With PBEsol+U, we obtain for Au2MgSiS4 (I-42m) an average volume per atom of 20.8 Å³/atom.
With PBEsol, we obtain for MnFe3PtNi3 (Imm2) (-1% biaxial strain in the (001) plane) an average volume per atom of 11.4 Å³/atom.
With MACE-MPA-0 (machine-learned potential), we obtain for Ti2Hf4SiGe3 (Amm2) (-1.2% strain applied along the [100] axis) an average volume per atom of 17.6 Å³/atom.
Calculations on CO2-III (external pressure of 4 GPa) with HSE06+D3 yield an average volume per atom of 11.8 Å³/atom. Measurements on CO2 (Pa-3) at ambient pressure find a volume of 14.82 Å³/atom (150 K, diffraction).
Calculations on GaIn2BSb4 (I-42m) with HSE06 yield an average volume per atom of 28.5 Å³/atom.
With r2SCAN+D3(BJ), we obtain for C6H15N3O7 (P2_1) (external pressure of 1 GPa) an average volume per atom of 7.9 Å³/atom. When C6H15N3O7 (P21) at ambient pressure is measured, the volume is 8.83 Å³/atom (293 K, diffraction).
With r2SCAN, we obtain for lead strontium titanium oxide (PbSrTi2O6) (P4/mmm) an average volume per atom of 12.1 Å³/atom.
Calculations on silver zinc aluminum selenide (AgZnAlSe3) (Cc) with PBEsol yield an average volume per atom of 23.5 Å³/atom.